Within r²SCAN, CuPd₃ (Pmmm, orthorhombic) is found to have a density of states within about 0.2 eV of the Fermi level of 1.411 states/eV per atom, a mean Fermi velocity of 2.361 10⁵ m/s, a Drude plasma energy (mean over directions) of 5.168 eV and a resistivity times mean free path, ρλ (mean over directions) of 7.040 10⁻¹⁶ Ω m².
Within GGA-PBEsol, SnHfO₄ (Cmmm, orthorhombic) is found to have a lowest optical phonon at the zone centre (negative if imaginary) of 119.2 cm⁻¹, a mean lattice thermal conductivity at 300 K of 30.73 W/(m K) and a mean lattice thermal conductivity at 300 K with a single isotope of each element of 31.29 W/(m K).
Within PBEsol+SOC, CoRu7 (Fm-3m) is found to have a density of states within about 0.2 eV of the Fermi level of 1.016 states/eV per atom.
Within MS2, NaCaAs (F-43m) (on the lattice of NaCaP) is found to have a theoretical band gap of 2.03 eV.
Within GGA-PBEsol, PdMo₂Si₃ (Amm2, orthorhombic) (remark: without LO-TO splitting) is found to have a highest zone-center phonon of 323 cm-1.
Within GGA-PBEsol, α-TeO₂ (P4₁2₁2, tetragonal) (uniaxially strained by -1.2% along [100]) (remark: without LO-TO splitting) is found to have a highest zone-center phonon of 723 cm-1. Experiment gives unstrained TeO2 (alpha-TeO2 tetragonal, P41212) a highest zone-centre phonon of 784 cm⁻¹ (single crystal, polarized Raman).
Within WC, NiCu₅Pt₂ (I4/mmm, tetragonal) (remark: doubtful: it includes the strain energy of another functional's geometry) is found to have an energy of mixing from PtNi3 and PtCu3 in the Pm-3m structure of 23.03 meV/atom.
Within optB88-vdW, PdPtTa₂ (Cmmm, orthorhombic) is found to have a bulk modulus of 230 GPa.
Cu₂ScLa (P4/mmm, tetragonal) was studied in r²SCAN, where its volume equals 20.1 Å³/atom.
Within MACE-MPA-0 (machine-learned potential), ZnMnV (I4mm, tetragonal) is found to have an elastic constant C44 of 85.09 GPa, a Poisson's ratio (Hill average) of 0.261, a longitudinal speed of sound in a polycrystal of 5.569 km/s, a transverse speed of sound in a polycrystal of 3.168 km/s and an elastic Debye temperature of 446.1 K.
Within PBEsol+D3(BJ), Ca₂OS (R3̄m, rhombohedral) (remark: doubtful: it includes the strain energy of another functional's geometry) is found to have a formation energy of -2.64 eV/atom.
Hf2NbAs (P4/mmm) was studied in PBEsol+DMFT, where its largest lasting moment of a d shell in the paramagnet equals 0.100 μB, its largest instantaneous moment of a d shell equals 1.690 μB and its mass enhancement of the quasiparticles equals 1.051.
Within GGA-PBEsol, ZnMg₅O₆ (P6̄m2, hexagonal) ((112̄0) in-plane biaxial strain of +2%, no out-of-plane cell relaxation) is found to have an energy relative to the unstrained cell of 7.606 meV/atom and a mean in-plane stress, positive in tension of 5.598 GPa.
Within rVV10, ordered ZnSe₀.₁₂₅Te₀.₈₇₅ (P3m1, trigonal) (remark: doubtful: it includes the strain energy of another functional's geometry) is found to have a formation energy of -0.44 eV/atom.
HgCaSrF₆ (Imm2, orthorhombic) was studied in GGA-PBEsol, where its volume equals 14.5 Å³/atom.
Within r²SCAN, Ba₄TeO₃ (Pm3̄m, cubic) is found to have a volume of 28.8 Å³/atom.